First-principles data

When BaS3 (#41) is calculated with r2SCAN, the V/N is 28.6 Å³ per atom. Experiment gives BaS3 (P21212) a volume of 24.16 Å³/atom (diffraction).

We ran HSE06 on RbVCl6 (C2/m) and found that its V/N is 31.8 Å³ per atom.